Simulation summary

In experiments on Bi2MgO6 (P42/mnm), the optical gap is 1.61 eV (diffuse reflectance). At the hybrid DFT (HSE06) level, Bi2MgO6 (P42/mnm) shows a calculated band gap of 1.21 eV. According to hybrid DFT (HSE06), rhombohedral ordered Mg2Ge0.5Si0.5 (R-3m) has a calculated band gap of 0.52 eV. At the hybrid DFT (HSE06) level, Tl2CdSiTe4 (I-42m) shows a calculated band gap of 1.06 eV. According to DD-RSH-CAM, calcite-type scandium borate has a calculated band gap of 8.38 eV. According to hybrid DFT (HSE06), BaInGeH (P3m1) has a calculated band gap of 0.79 eV. According to DFT (r2SCAN), hexagonal LiSmSn (P6_3mc) (remark: 4f levels left out) has a calculated band gap of 0.00 eV. At the hybrid DFT (HSE06) level, rhombohedral Cu2TcBr6 (R-3) shows a calculated band gap of 1.68 eV. According to hybrid DFT (HSE06), Gd2HgO4 (P-3m1) has a calculated band gap of 3.68 eV. At the hybrid DFT (HSE06) level, monoclinic Ca2TmSbO6 (P2_1/c) (remark: 4f levels left out) shows a calculated band gap of 5.87 eV. According to r2SCAN+U, monoclinic V2P3O10 (P2_1/m) has a calculated band gap of 0.90 eV. According to DFT (r2SCAN), tetragonal SmCu2Si2 (I4/mmm) (remark: 4f levels left out) has a calculated band gap of 0.00 eV. According to HSE06 with spin-orbit coupling, HgCdS2 (P3m1) has a calculated band gap of 1.16 eV. According to DD-RSH-CAM with spin-orbit coupling, monoclinic Ca2Ge3O8 (C2/m) has a calculated band gap of 6.82 eV. According to hybrid DFT (HSE06), monoclinic TiV2O4 (C2/m) has a calculated band gap of 1.15 eV. At the G0W0 with spin-orbit coupling level, trigonal Y2ScN3 (P-3m1) shows a calculated band gap of 1.07 eV. At the hybrid DFT (HSE06) level, orthorhombic Si2(CN2)N2 (Pba2) shows a calculated band gap of 5.95 eV. According to hybrid DFT (HSE06), orthorhombic Sr3In2P4 (Pnnm) has a calculated band gap of 1.33 eV. At the hybrid DFT (HSE06) level, triclinic Cu2ZnSiTe3S (P1) shows a calculated band gap of 1.48 eV. As measured, Li2PbSiS4 (I-42m) has a band gap of 2.51 eV (tetragonal). According to hybrid DFT (HSE06), tetragonal Li2PbSiS4 (I-42m) has a calculated band gap of 3.05 eV. According to hybrid DFT (HSE06), orthorhombic silver metasilicate (P2_12_12_1) has a calculated band gap of 2.15 eV. At the hybrid DFT (HSE06) level, monoclinic YSbSe3 (P2_1/m) shows a calculated band gap of 1.38 eV. According to GW (G0W0@r2SCAN), orthorhombic potassium pentaselenide (P2_12_12_1) (start: r²SCAN) has a calculated band gap of 1.88 eV. Experiment gives PtTe (orthorhombic) a band gap of 0 eV (a metal, no gap). According to hybrid DFT (HSE06), PtTe (P42/mmc) has a calculated band gap of 0.00 eV. At the an optimally tuned hybrid level, BaSm2O4 (Pnma) (remark: 4f levels left out) shows a calculated band gap of 5.31 eV. According to HSEsol, Cd3BeTe4 (P-43m) has a calculated band gap of 2.07 eV. At the hybrid DFT (HSE06) level, orthorhombic Pr2ThS5 (Pnma) (remark: 4f levels left out) shows a calculated band gap of 2.22 eV. According to HSE06+D3, P4S3 (Pnma) has a calculated band gap of 2.81 eV. At the hybrid DFT (HSE06) level, tetragonal Ag2BeSnTe4 (I-42m) shows a calculated band gap of 0.37 eV. In the lab, MgSc2Se4 (Fd-3m) shows an optical gap of 2.3 eV (a weak edge, below a stronger one near 2.8 eV, at 295 K, from a Tauc plot of absorption, on a powder). At the DD-r2SCANH with spin-orbit coupling level, spinel magnesium scandium selenide (Fd-3m) shows a calculated band gap of 2.27 eV. At the PBE0 level, tetragonal PbZrO4 (I4_1/a) shows a calculated band gap of 3.87 eV. Measurements on As2Se3 (P21/c) find a band gap of 1.85 eV. According to r2SCAN+rVV10, monoclinic arsenic triselenide (P2_1/c) has a calculated band gap of 1.50 eV. At the hybrid DFT (HSE06) level, Zn6VO4(PO4)3 (P1) shows a calculated band gap of 4.87 eV.